ISTl₃ (space group P4/nmm) by rev-vdW-DF2 → magnetic moment per atom 0.0 μB/atom
CaLu2Se4 (space group Fd-3m) by hybrid DFT (HSE06) → calculated lowest direct bandgap 3.17 eV
BiO₂Tl (space group C2/c) by r2SCAN+rVV10 → cell volume per atom 20 Å^3/atom
wurtzite-derived zinc silicon nitride by DFT (r2SCAN) → G-modulus 127 GPa, modulus of elasticity in tension 318 GPa
As₈FeO₂₄Pb₃ (space group C2/m) by r2SCAN+U+rVV10 (remark: the magnetic order is undecided) → magnetic moment per atom 0.0 μB/atom
foordite tin niobate by DFT-PBE → cell volume per atom 13 Å^3/atom; vs observed: volume 12.87 Å³/atom (diffraction)
AlGaTh (space group P6₃/mmc) by DFT (r2SCAN) → crystal density 8.01 g/cm3, formation energy ΔE_cp relative to the most competing phases -11 meV atom⁻¹, cohesion energy 4.77 eV/atom, D(E_F) 0.20 per eV per atom
Cr₂LuS₆V (space group R-3) by r2SCAN+rVV10 → ΔH_f -1.4 eV/atom
O₄TiTl₄ (space group I-4) by hybrid DFT (HSE06) → calculated lowest direct bandgap 2.78 eV, crystal density 6.97 g/cm3, formation energy ΔE_cp relative to the most competing phases 44 meV atom⁻¹
cobalt trifluoride (CoF₃) (space group C2/c) by hybrid DFT (HSE06) → magnetic moment per atom 0.0 μB/atom
La2CuScO6 (space group P21/c) by DFT (r2SCAN) → ΔH_f -3.0 eV/atom
Al₄ScV (space group F-43m) by DFT (r2SCAN) → cell volume per atom 16 Å^3/atom
B₂Se₂Te (space group Cmcm) by r2SCAN+rVV10 → crystal density 4.24 g/cm3, formation energy ΔE_cp relative to the most competing phases 304 meV atom⁻¹, cohesion energy 3.99 eV/atom
Ba2AlSbO6 (space group Fm-3m) by DFT-PBE → G-modulus 89 GPa, modulus of elasticity in tension 222 GPa
strontium hexafluorosilicate (SrSiF₆) (space group Fm-3m) by r2SCAN0 → calculated bandgap energy 10.6 eV
Mn2FePt (space group P4/mmm) by DFT-PBE → ΔH_f -0.2 eV/atom